DFT results

Formula; Space group; System; Functional; Result; experiment
Al2BiLaO6; I-42m; (001)-plane biaxial strain: +1.2%; r²SCAN; out-of-plane strain normal to (001) -0.987 %; -
cadmoselite (cadmium selenide); -; -; MACE-MPA-0 (machine-learned potential); average volume per atom 30.3 Å³ per atom; volume = 28.05 Å³/atom (diffraction)
InSbSTe2; -; sheet; HSE06@PBE; calculated band gap 0.98 eV; -
TaNb3Bi4; Pmm2; -; GGA-PBE; average volume per atom 23.3 Å³ per atom; -
Cr2W2ZrHf; Imm2; uniaxially strained by -0.8% along [010]; SevenNet-0 (machine-learned potential); "energy relative to the unstrained structure 0.557 meV per atom; uniaxial normal stress (compression negative) -1.274 GPa"; -
AlCu2Ag2; Immm; (100)-plane biaxial strain: +2.4%; r²SCAN; "N(E) within ~0.2 eV of E_F 0.252 states/eV per atom; energy relative to the unstrained structure 7.680 meV per atom; mean in-plane normal stress in the tension-positive convention 3.748 GPa"; -
ZnSnMg6Se8; C2/m; (001) in-plane biaxial strain of -3%, no out-of-plane cell relaxation; GGA-PBE; "energy relative to the unstrained structure 18.69 meV per atom; mean in-plane normal stress in the tension-positive convention -4.878 GPa"; -
MnCdTe2; Cmmm; (100)-plane biaxial strain: -1%; GGA-PBEsol; net magnetization 0.00 Bohr magnetons per atom; -
AlGa3N4; P3m1; -; HSE; calculated direct gap E_g,dir 3.435 eV; AlGa3N4 (alloy, P63mc): band gap = 3.95 eV (film, 106 nm, 300 K, spectroscopic ellipsometry)
zinc metatitanate (ZnTiO3); Pna21; (001)-plane biaxial strain: +1.5%; GGA-PBE; lowest zone-center optical phonon frequency (negative if imaginary) 67.64 cm-1; -
wurtzite lithium fluoride; P63mc; (11-20)-plane biaxial strain: -2%; WC; average volume per atom 10.3 Å³ per atom; unstrained LiF (Fm-3m): volume = 8.17 Å³/atom (diffraction)
Ga5In2As2Sb5; Cm; -; GGA-PBEsol; average volume per atom 28.4 Å³ per atom; -
Hf2CN; P4/mmm; -2.4% biaxial strain in the (001) plane; GGA-PBE; lowest zone-center optical phonon frequency (negative if imaginary) 155.0 cm-1; -
WZ gallium(III) arsenide; -; -; GGA-PBEsol; "ρ 5.218 g/cm^3; mean distance to the closest neighbouring atom 2.461 Å; unit cell dimension a 4.010 Å; c-axis length 6.609 Å; d_min(Ga–any atom) 2.461 Å"; "a = 3.989, c = 6.564 Å (powder); GaAs (zincblende, F-43m): density = 5.32 g/cm³ (300 K)"
cubic CsGeBr3; Pm-3m; -; PET-OMat-S (machine-learned potential); average volume per atom 35.5 Å³ per atom; -
InCd2AgSe4; Cm; -; MACE-MPA-0 (machine-learned potential); bulk modulus 39 GPa; -
gallium(II) telluride (GaTe); -; 2D sheet; HSE06@PBE; EA 3.52 eV; -
Na3Cl2Br; P-6m2; (0001)-plane biaxial strain: -1.5%; GGA-PBEsol; average volume per atom 23.0 Å³ per atom; -
rhodochrosite (manganese(II) carbonate); R-3c; (10-10)-plane biaxial strain: -1%; GGA-PBE; calculated band gap 2.48 eV; -
C15 Pd2Ca; -; -; GGA-PBEsol; ΔE_f -0.68 eV atom⁻¹; -
Hf2LaKO6; P4/mmm; -; MACE-MPA-0 (machine-learned potential); lowest zone-center optical phonon frequency (negative if imaginary) -68.71 cm-1; -
Co4LaP12; Im-3; -; GGA-PBE; net magnetization 0.00 Bohr magnetons per atom; -
Ti2S3Se; -; 2D sheet, uniaxial strain ε_xx = +1%, x ∥ shortest lattice vector; LDA; ionization potential (IP) 6.42 eV; -
B2 InRh; -; -; GGA-PBE; average volume per atom 17.0 Å³ per atom; volume = 16.32 Å³/atom (diffraction)